## AlInO$_3$ [#12], at 6 GPa
PBE results
mean atomic volume: 12 Å3/atom

## Nb$_3$BaO$_6$ [#160]
PBEsol results
near-Fermi-level density of states (DOS, window half-width ≈ 0.2 eV): 0.347 states/eV per atom

## AlCuGeSe$_4$ [#82], -1% biaxial strain in the (100) plane
PET-MAD-S 1.6 (machine-learned potential) results
mean atomic volume: 23 Å3/atom

## Hf$_2$CN [#5], +2.25% biaxial strain in the (001) plane
PBE results
near-Fermi-level density of states (DOS, window half-width ≈ 0.4 eV): 0.238 states/eV per atom
strain energy per atom: 19.45 meV atom⁻¹
average in-plane normal stress (+ tensile, − compressive): 11.29 GPa

## NbSnSr$_2$O$_6$ [#123]
r²SCAN results
mass per unit volume: 5.977 g/cm^3
mean nearest-neighbour distance: 2.195 Å
length of lattice vector a: 4.053 Å
lattice parameter c: 8.166 Å
average distance from the Sn site to its 6 nearest neighbors: 2.035 Å

## K2LiOs2O6 [R-3]
LDA results
maximum site-projected spin moment: 0.349 μ_B

## ReSnSe$_4$ [#10]
r²SCAN results
near-Fermi-level density of states (DOS, window half-width ≈ 0.2 eV): 0.419 states/eV per atom
spin polarization near E$_F$: 18.52 %
maximum site-projected spin moment: 1.476 μ_B

## TiCd [R-3m]
SCAN results
near-Fermi-level density of states (DOS, window half-width ≈ 0.2 eV): 0.799 states/eV per atom
average Fermi velocity: 2.933 10⁵ m/s

## Tl$_3$AsSe$_3$ [#160]
PBEsol results
length of lattice vector a: 9.782 Å
lattice parameter c: 7.055 Å
mass per unit volume: 7.881 g/cm^3
mean nearest-neighbour distance: 2.718 Å
minimum first-shell coordination distance d$_{min}$ of As: 2.415 Å
d$_{max}$ from As to its first coordination shell: 2.415 Å
lab value: a = 9.87, c = 7.094 Å (single crystal, single-crystal X-ray diffraction), density 7.83 g/cm³

## ReMoSe$_4$, atomically thin sheet, +2.25% uniaxial strain along a shortest lattice vector, other dimensions held
PBE results
work function Φ: 4.2 eV

## VSe2 [P-3m1]
PBE+D3(BJ) results
remark: not the ground state
mass per unit volume: 6.151 g/cm^3
mean nearest-neighbour distance: 2.470 Å
length of lattice vector a: 3.298 Å
lattice parameter c: 5.984 Å
average distance from the V site to its 6 nearest neighbors: 2.470 Å
lab value: a = 3.36, c = 6.09 Å (1T)

## GeSi2C2Sn [P3m1], +3.6% biaxial strain in the (0001) plane
PBE+D3(BJ) results
near-Fermi-level density of states (DOS, window half-width ≈ 0.2 eV): 0.098 states/eV per atom

## Sc2InN3 [P-3m1], +2% uniaxial strain along [0001], other dimensions held
HSE06 results
calculated minimum direct band gap: 3.250 eV

## ZrSi$_2$O$_6$ [#5]
PBEsol results
mass per unit volume: 2.861 g/cm^3
mean nearest-neighbour distance: 1.662 Å
length of lattice vector a: 9.922 Å
lattice parameter b: 4.904 Å
lattice parameter c: 5.811 Å
β angle of the conventional unit cell: 92.25 °

## Ni$_2$PtMn$_3$Sb$_3$ [#156], -2% biaxial strain in the (0001) plane
PBEsol results
near-Fermi-level density of states (DOS, window half-width ≈ 0.2 eV): 0.234 states/eV per atom
spin polarization near E$_F$: 89.62 %
maximum site-projected spin moment: 3.605 μ_B
strain energy per atom: 8.084 meV atom⁻¹
average in-plane normal stress (+ tensile, − compressive): -3.841 GPa

## SnZrPb$_2$O$_6$ [#38], -1% biaxial strain in the (001) plane
HSE06@PBE results
calculated bandgap energy: 3.4 eV

## In$_2$SeS [#156], at 1.5 GPa
PBE+D3(BJ) results
calculated bandgap energy: 0.5 eV

## ZrHf$_3$S$_8$ [#12], +3% uniaxial strain along [001]
PBE+D3(BJ) results
calculated bandgap energy: 0.8 eV

## Re$_3$B [#63]
BLYP results
near-Fermi-level density of states (DOS, window half-width ≈ 0.2 eV): 0.554 states/eV per atom

## fluorite-type PbF$_2$
LDA results
remark: doubtful
harmonic average of the effective mass of holes over crystal directions: 4.758 m0

## PbSiGe$_2$ [#115]
MACE-MPA-0 (machine-learned potential) results
Hill shear modulus: 17.11 GPa
Young's modulus (Voigt–Reuss–Hill average): 45.53 GPa
second-order elastic constant C$_{11}$: 69.62 GPa
second-order elastic constant C$_{12}$: 25.46 GPa
second-order elastic constant C$_{13}$: 37.64 GPa
second-order elastic constant C$_{33}$: 62.45 GPa

## FeMnAs [#189]
r²SCAN results
formation enthalpy: -0.2 eV atom⁻¹

## Hf$_3$S$_4$Se$_2$ [#164]
SevenNet-l3i5+D3(BJ) (machine-learned potential) results
mean atomic volume: 23 Å3/atom

## CSi$_2$ [#8]
PBEsol results
mass per unit volume: 2.914 g/cm^3
mean nearest-neighbour distance: 1.905 Å
length of lattice vector a: 14.70 Å
lattice parameter b: 3.232 Å
lattice parameter c: 6.735 Å
β angle of the conventional unit cell: 103.7 °